First-principles data

crystal	symmetry	case	theory	remark	result	experiment
RuIrCo	P3m1	-	PET-OMat-S (machine-learned potential)	-	shear modulus (Hill average) 160.3 GPa; Young's modulus (Hill average) 396.2 GPa; elastic constant C11 505.2 GPa; elastic constant C12 143.7 GPa; elastic constant C13 110.3 GPa; elastic constant C33 509.3 GPa	-
MgHg$_3$S$_3$Se	#160	-	PET-OMat-S (machine-learned potential)	-	formation energy -0.45 eV/atom	-
magnesium telluride	#194	pressure: 4 GPa	HSE06@PBE	-	computed smallest direct gap 1.347 eV	MgTe (F-43m) at ambient pressure: band gap 3.5 eV (quoted in the Experimental column of Table 1)
GeSi2O6	C2	-	GLLB-SC	doubtful	hole mass (harmonic mean over directions) 3.986 m_e	-
CuBiPCl	P3m1	-	PBE+D3(BJ)	-	formation energy -0.20 eV/atom	-
RuCoNiSi$_6$	#156	pressure: 4.5 GPa	GGA-PBEsol	-	volume 13.1 Å³/atom	-
NiAu$_2$O$_4$	#88	biaxial ε$_∥$ = -1%, (001) plane	GGA-PBE	doubtful	density of states within about 0.4 eV of the Fermi level 0.401 states/eV per atom	-
Ga3AlN2As2	Cmm2	-	GGA-PBEsol	-	lattice constant a 7.113 Å; lattice constant b 7.187 Å; lattice constant c 5.075 Å; density 5.300 g/cm³; mean distance to the nearest neighbour 2.100 Å; shortest distance from Ga to its first shell of neighbours 2.065 Å	-
Cr$_{11}$MnAs$_7$	#6	-	GGA-PBE	-	largest spin moment on one atom 2.820 μB	-
CoAl$_3$	#221	-3% uniaxial strain parallel to [111]	MEAM (force field)	without LO-TO splitting	highest zone-center phonon frequency 419 cm-1	-
Ta$_4$CN	#149	under biaxial strain of +1.6% in the (11$\bar{2}$0) plane, other dimensions fixed	GGA-PBEsol	-	mean distance to the nearest neighbour 2.169 Å; shortest distance from Ta to its first shell of neighbours 2.163 Å; longest distance from Ta to its first shell of neighbours 2.192 Å	-
Ba2NdSbO6	R-3	-1.2% uniaxial strain along [0001]	GGA-PBEsol	-	volume 15.5 Å³/atom	unstrained Ba2NdSbO6 (Fm-3m): volume 15.59 Å³/atom (diffraction)
wurtzite tin monocarbide	-	-	GGA-PBE	doubtful	static dielectric constant 14.2	-
Ba$_2$SrTi$_3$O$_9$	#6	biaxial ε$_∥$ = -0.8%, (001) plane	GGA-PBE	-	volume 13.1 Å³/atom	-
PrCoMnSi$_2$	#119	-	GGA-PBEsol	-	lattice constant a 3.956 Å; lattice constant c 9.443 Å; density 6.987 g/cm³; mean distance to the nearest neighbour 2.429 Å	-
In$_2$Ga$_2$PSb$_3$	#156	-	PET-OMAD-S (machine-learned potential)	-	formation energy -0.11 eV/atom	-